Calculated properties

crystal & space group & lab value & theory & remark & enthalpy of formation [eV atom⁻¹] \\
\hline
trigonal Sn3Pb2Si & P3m1 & - & MS-PBEl & doubtful: it includes the strain energy of another functional's geometry & 0.2 \\
HgCd2SSe2 & Cm & - & GGA-PBEsol & - & -0.5 \\
rhombohedral Pb4P5N3 & R3 & - & HSE & doubtful: it includes the strain energy of another functional's geometry & 0.3 \\
BiSb3Te6 & C2/c & - & GGA-PBEsol & - & 0.0 \\
A15 Nb3Al & Pm-3n & formation enthalpy -77 kJ/mol (powder, 298 K, Knudsen effusion vapour pressure) & SG4 & - & -0.2 \\
FePdNi & Amm2 & - & SevenNet-l3i5 (machine-learned potential) & - & -0.1 \\
hexagonal Sc6AgTeSe & P-62m & - & GGA-PBEsol & - & -0.7 \\
Ca2Al2S2Se3 & P-3m1 & - & LDA & doubtful: it includes the strain energy of another functional's geometry & -1.5 \\